Calculated properties

crystal  symmetry  system  theory  formation energy [eV per atom]  experimental value
Bi4B6O15  #15  -  r2SCAN meta-GGA  -2.12  -
B16Se15S  #8  -  r2SCAN+D4  -0.24  -
TiSi2O6  #5  -  r2SCAN+rVV10  -3.09  -
Ti5Sb3  Pnma  -  DFT (PBEsol)  -0.56  -
Li3Ba2TaN4  #15  -  r2SCAN+rVV10  -1.07  -
Sr2Ir  #164  -  optB86b-vdW  0.03  -
SrSi  #62  -  r2SCAN meta-GGA  -0.54  SrSi (Cmcm): formation enthalpy = -103.4 kJ/mol (powder, 298 K, Knudsen effusion mass spectrometry and weight loss)
vulcanite (CuTe)  Pmmn  -  DFT-LDA  -0.04  formation enthalpy = -23.19 kJ/mol (powder, 298 K, high-speed emf)
CdMoTeO6  #113  -  r2SCAN+D4  -1.68  -
La3AlSe6  Cmc21  -  r2SCAN meta-GGA  -2.03  -
V3C2  #63  -  r2SCAN meta-GGA  -0.59  -
Cu5Ge  #155  -  DFT (PBEsol)  -0.03  -
CaYIO6  #163  -  r2SCAN meta-GGA  -2.06  -
Cs2PbO3  #63  -  r2SCAN meta-GGA  -1.35  -
Cu3PO4  #12  no spin  r2SCANh  -1.32  -
K2Pd3P2  #14  -  r2SCAN meta-GGA  -0.53  -
Zr3InN  #63  -  r2SCAN meta-GGA  -1.06  -
CaPb3Te4  #65  -  r2SCAN+rVV10  -0.83  -
trirutile-type Bi2MgO6  -  -  r2SCAN meta-GGA  -1.39  -
LaBiV2O8  I-4m2  -  HSE06 hybrid DFT  -2.56  -
MgMo3S4  #2  -  r2SCAN meta-GGA  -0.98  -
Zr2FeNiSb2  #160  -  r2SCAN meta-GGA  -0.68  -
post-perovskite Fe2O3  -  -  r2SCAN+U+rVV10  -1.55  Fe2O3 (trigonal, R-3c): formation enthalpy = -822.2 kJ/mol (293 K)
ZrSbSe  #71  -  r2SCAN+rVV10  -1.10  -